Compound  Space group  System  expt.  Theory  Result
Bi1 I3  P-31m  (0001) face  Bi1 I3 (R-3): ionisation energy 6 eV (film, ultraviolet photoelectron spectroscopy)  HSE06, with the vacuum from r²SCAN+rVV10  ionization energy (HSE06) 6.60 eV; HSE06 electron affinity 3.84 eV
Be2 Se1 Te1  P-4m2  (112) face  -  HSE06, with the vacuum from r²SCAN+rVV10  ionization energy (HSE06) 5.77 eV; HSE06 electron affinity of the most stable surface 3.28 eV